Computed values

Formula, Space group, System, Functional, Result, experiment
C6 Ge1 Si5, P3m1, -, optB86b-vdW, mean electron effective mass 0.45 electron masses, -
N4 Nb1 Ti2 Zr1, P2/m, -, PET-MAD-S 1.6 (machine-learned potential), volume 10.5 Å³ per atom, -
delafossite AgAlO2, R-3m, uniaxial strain ∥ [0001]: -1.2%, PET-OMat-S (machine-learned potential), volume 11.3 Å³ per atom, unstrained AgAlO2 (P63/mmc): volume 11.09 Å³/atom (diffraction)
WRh, P-6m2, -, SevenNet-0 (machine-learned potential), volume 15.3 Å³ per atom, -
TiSSe, R3m, on the lattice of MoSSe, optB88-vdW, density of states within about 0.2 eV of the Fermi level 0.347 states/eV per atom; mean Fermi velocity 1.927 10⁵ m/s, -
Ba4 O12 Sn1 Zr3, P4/mmm, ε_biax = +1% in the (001) plane, DFT-PBEsol, lowest optical phonon at the zone centre (negative if imaginary) 55.30 cm⁻¹, -
K2Mg2PSb, P3m1, -, DFT-PBE, density 2.171 g/cm³; mean distance to the nearest neighbour 2.926 Å; lattice constant a 4.627 Å; lattice constant c 11.53 Å; mean distance from the Mg site to its 3 nearest neighbours 2.689 Å, -
Al3 Ga2 In1 Sb6, Pm, -, PET-OMat-S+D3(BJ) (machine-learned potential), formation energy -0.06 eV per atom, -
Ca1 Co2 Se4, Fd-3m, -, PET-OMAD-S (machine-learned potential), bulk modulus 78 GPa, -
Hf2 Se8 V1 Zr1, P-3m1, in the unit cell of Hf2ZrVS8, PBE+D3(BJ), mean distance to the nearest neighbour 2.591 Å; mean distance from the Se site to its 3 nearest neighbours 2.591 Å, -
Cd1 Mg4 S3 Se2, R3m, -, PET-MAD-S 1.6 (machine-learned potential), formation energy -1.42 eV per atom, -
InGa3Al2N6, Cm, +1% biaxial strain in the (001) plane, DFT-PBEsol, calculated band gap 1.61 eV, -